Simulation summary

- Pt$_8$Cu (I4/mmm, no. 139): GFN1-xTB (tight binding) G$_{VRH}$ 15.19 GPa, aggregate Young's modulus Y (VRH) 44.29 GPa, second-order elastic constant C$_{11}$ 196.8 GPa, second-order elastic constant C$_{12}$ 169.0 GPa, second-order elastic constant C$_{13}$ 163.0 GPa, second-order elastic constant C$_{33}$ 199.2 GPa
- carbon dioxide (P4$_2$/mnm, no. 136): optPBE-vdW atomic volume 14.6 Å³ per atom [expt.: CO2 (Pa-3): volume = 14.82 Å³/atom (150 K, diffraction)]
- Y$_3$Lu$_3$Al$_2$N (Fmm2, no. 42): r2SCAN E$_f$ -0.64 eV atom⁻¹
- Cr$_3$Sn (Pm$\bar{3}$n, no. 223): PBEsol atomic volume 13.3 Å³ per atom
- Sr$_2$Fe$_2$BiSbN (Cm, no. 8), cell parameters taken from Sr$_2$Fe$_2$BiAsN: PBEsol net spin moment 0.00 μB/atom
- rock-salt rubidium fluoride, -1% [110] uniaxial strain: PBEsol (remark: without LO-TO splitting) highest Γ-point phonon frequency 151 cm⁻¹ [expt.: unstrained RbF (Fm-3m): highest zone-centre phonon = 156 cm⁻¹ (far-infrared reflection)]
- Nb$_2$IrCo (R$\bar{3}$m, no. 166): HSE12s density of states within about 0.4 eV of the Fermi energy 0.653 states/eV per atom, spin polarization near E$_F$ -7.64 %, largest local spin magnetic moment μ$_{spin}$ 2.117 Bohr magnetons
- strontium orthovanadate (R$\bar{3}$m, no. 166), -0.75% [1$\bar{1}$00] uniaxial strain: MACE-MPA-0 (machine-learned potential) E$_{strained}$ − E$_{unstrained}$ 0.190 meV atom⁻¹, uniaxial stress (+ tensile, − compressive) -0.552 GPa
- Pd$_3$Ag$_2$ (P4/mmm, no. 123), (001) biaxial strain, ε = +2%: r2SCAN (remark: doubtful) density of states within about 0.2 eV of the Fermi energy 0.784 states/eV per atom, E$_{strained}$ − E$_{unstrained}$ 4.119 meV atom⁻¹
- FeCoPt$_5$ (R3m, no. 160): PET-OMat-S (machine-learned potential) lowest optical phonon frequency at Γ (imaginary shown as negative) 32.81 cm⁻¹
- TiVCr$_2$N$_4$ (Pmm2, no. 25), at 4.5 GPa: PBEsol (remark: doubtful) density of states within about 0.2 eV of the Fermi energy 0.453 states/eV per atom, spin polarization near E$_F$ -41.71 %, largest local spin magnetic moment μ$_{spin}$ 2.126 Bohr magnetons
- plutonium monosulphide (Pm$\bar{3}$m, no. 221): HSE06 calculated electronic band gap 0.00 eV [expt.: PuS (Fm-3m): band gap = 0.24 eV]